{"compound": "Al6ScY2", "space_group": "P6/mmm", "method": "PBEsol", "remark": "without LO-TO splitting", "highest Γ-point phonon frequency [1/cm]": 405}
{"compound": "Ge4S3Te", "space_group": "R3m", "method": "LDA+U", "theoretical bandgap [eV]": 0.00}
{"compound": "Ba2GaTaO6", "space_group": "Fm-3m", "method": "PBEsol", "remark": "without LO-TO splitting", "highest Γ-point phonon frequency [1/cm]": 789}
{"compound": "Al4SiC4", "space_group": "P63mc", "method": "PET-OMat-S (machine-learned potential)", "cell volume per atom [A^3/atom]": 11.4, "experiment": "volume = 11.20 Å³/atom (298 K, diffraction)"}
{"compound": "Ta2La4Na2S11O", "space_group": "P1", "method": "r2SCAN", "crystallographic density Dx [g/cm^3]": 4.860, "mean NN distance [Å]": 2.480, "a [Å]": 6.511, "lattice constant b [Å]": 7.264, "c-axis length [Å]": 9.626, "average distance from O to the nearest atom [Å]": 1.867}
{"compound": "potassium metaarsenate", "space_group": "R-3", "method": "G0W0+BSE", "lowest direct exciton binding energy [eV]": 0.930, "BSE refractive index at 589 nm": 1.839}
{"compound": "SnCu2SSe2", "space_group": "Cmc21", "method": "r²SCAN+D3(BJ)-ATM", "remark": "doubtful: it includes the strain energy of another functional's geometry", "ΔHf [eV atom⁻¹]": -0.36}
{"compound": "Ni2STe", "space_group": "P-4m2", "system": "at the lattice parameters of Cu2STe", "method": "SCAN", "density of electronic states g(E) within roughly 0.2 eV on either side of the Fermi level [states/eV per atom]": 1.127, "Fermi-surface average of vF [10⁵ m/s]": 3.626}
{"compound": "Cd4Hg2S3TeSe2", "space_group": "Cm", "system": "-3.6% biaxial strain in the (001) plane, other dimensions held", "method": "GW (G0W0@r²SCAN)", "theoretical Eg (direct) [eV]": 0.753}
{"compound": "V4WMn", "space_group": "I-4m2", "method": "PBEsol+DMFT", "largest lasting magnetic moment of any d shell in the paramagnetic regime [Bohr magnetons]": 2.450, "largest instantaneous d-shell moment m_inst [Bohr magnetons]": 3.054}
{"compound": "AlMoSb", "space_group": "I4mm", "method": "AM05", "density of electronic states g(E) within roughly 0.2 eV on either side of the Fermi level [states/eV per atom]": 0.127}
{"compound": "Mg6GeO8", "space_group": "Fm-3m", "system": "6 GPa", "method": "r2SCAN", "a [Å]": 8.271, "crystallographic density Dx [g/cm^3]": 4.067, "mean NN distance [Å]": 1.989, "distance from oxygen to the closest atom in its first coordination shell [Å]": 1.900, "distance from O to its farthest first-shell neighbor [Å]": 2.075, "relative volume variation [%]": -3.541}